{"formula": "pyrite-type CdS2", "sg": "Pa-3", "case": "(001) surface, 15.7 Å film", "xc": "GGA-PBEsol", "ionization energy [eV]": 4.94}
{"formula": "MgSn3O4", "sg": "Pmm2", "case": "sheet, 2-layer stack", "xc": "PBE+D3(BJ)", "remark": "doubtful", "ionization energy [eV]": 4.76}
{"formula": "TlBiTe2", "sg": "R-3m", "case": "(10-10) slab, 7.9 Å thick film", "xc": "RPBE", "ionization energy [eV]": 4.25}
{"formula": "Al5P3As2", "sg": "Imm2", "case": "(100) slab, 3.9 Å thick film", "xc": "GGA-PBE", "ionization energy [eV]": 5.85}
{"formula": "zinc-blende BP", "case": "(110) slab, 9.6 Å thick film", "xc": "GGA-PBEsol", "ionization energy [eV]": 5.57}
{"formula": "CsKS", "sg": "F-43m", "case": "(110) slab, 5.5 Å thick film", "xc": "RPBE", "ionization energy [eV]": 2.31}
{"formula": "wurtzite CdS", "sg": "P63mc", "case": "(10-10) surface, 14.3 Å film", "xc": "GGA-PBE", "ionization energy [eV]": 5.91, "measured": "CdS (P63mc): ionisation energy = 7.26 eV (photoemission)"}
{"formula": "CaPb3I8", "sg": "P-3m1", "case": "sheet, 1 layer", "xc": "PBE+D3(BJ)", "ionization energy [eV]": 6.35}
{"formula": "La2SSe2", "sg": "P-6m2", "case": "(11-20) slab, 7.0 Å thick film", "xc": "GGA-PBEsol", "ionization energy [eV]": 3.34}
{"formula": "GeSb2Se2Te2", "sg": "R3m", "case": "sheet, 1 layer thick", "xc": "optB86b-vdW", "remark": "doubtful", "ionization energy [eV]": 5.23}
{"formula": "GaVC2", "sg": "P63mc", "case": "(10-10) slab, 5.7 Å thick film", "xc": "optB88-vdW", "ionization energy [eV]": 5.45}
{"formula": "lonsdaleite Ge", "case": "(0001) slab, 13.2 Å thick hydrogen-passivated film", "xc": "GGA-PBEsol", "ionization energy [eV]": 4.22}